Fe2CoNi [Pmma] (under biaxial strain of +1% in the (010) plane) was studied in DFT (PBEsol), where its mean density of states in a window of roughly ±0.4 eV centred on EF equals 1.193 states/eV per atom, its spin polarization P close to the Fermi level equals -23.03 %, its highest spin moment of any atom equals 2.530 μ_B, its energy relative to the unstrained structure equals 0.330 meV/atom and its avg. in-plane stress (+ = tension) equals 0.839 GPa.
InGa2AlSb4 [Cm] was studied in mBJ, where its hole conductivity effective mass (directional harmonic mean) equals 0.126 mₑ.
NBT (NaBiTi2O6) [C2/m] was studied in DFT-LDA (remark: doubtful: it includes the strain energy of another functional's geometry), where its E − E(P4/mmm) equals 44.31 meV/atom.
CuAu-ordered GaAlN2 (+3% [001] uniaxial strain, lateral dimensions fixed) was studied in PET-MAD-S 1.6+D3(BJ) (machine-learned potential), where its energy relative to the unstrained structure equals 9.081 meV/atom and its σ (uniaxial, tension positive) equals 8.797 GPa.
lithium calcium orthosilicate (Li2CaSiO4) [I-42m] was studied in DFT (PBE), where its electron effective mass m* equals 0.50 mₑ.
Pb2SSe [R-3m] was studied in HSE03, where its theoretical VBM–CBM gap equals 0.61 eV. In the lab, PbS0.5Se0.5 (alloy, Fm-3m) shows a band gap of 0.33 eV (300 K).
Within GFN1-xTB (tight binding), a nanosheet of Mo3S5Te (in-plane εxx = εyy = +0.5%) is found to have an electron effective mass m* of 0.58 mₑ.
Within RPBE, SrPbTi2O6 [Fm-3m] (cell parameters taken from BaSrTi2O6) is found to have a theoretical minimum direct band gap of 1.778 eV.